[DFT (PBEsol)] YAlAs2 [P4/mmm] (remark: without LO-TO splitting): ω_max(Γ) = 238 cm^-1
[EAM (force field)] FePtPdNi [Pmmm], +1% uniaxial strain along [010]: atomic volume = 12.9 A^3/atom
[r2SCAN meta-GGA] hexagonal tantalum monophosphide [P-6m2], lattice fixed to that of MoP: average nearest-neighbor distance ⟨dNN⟩ = 2.454 Å, mean distance between the tantalum site and the 6 closest atoms = 2.454 Å
[DFT (PBEsol)] tetragonal anhydrous magnesium chloride [P4₂/mnm] (remark: without LO-TO splitting): ω_max(Γ) = 316 cm^-1
[GW (G0W0 from LDA)] 2H-carborundum, biaxially strained by -0.75% in the (0001) plane: theoretical electronic band gap = 3.11 eV; vs measured: unstrained SiC (P63mc): band gap 3.33 eV (optical)
[DFT (PBE)] Cs2FI [R-3m]: atomic volume = 41.9 A^3/atom
[DFT (PBEsol)] hexagonal InGaO3 [P63/mmc]: E_form = -1.79 eV atom⁻¹
[DFT (PBE)] orthorhombic Ni₄GaGe₃ [Pmc2₁]: magnetic moment per atom = 0.00 Bohr magnetons per atom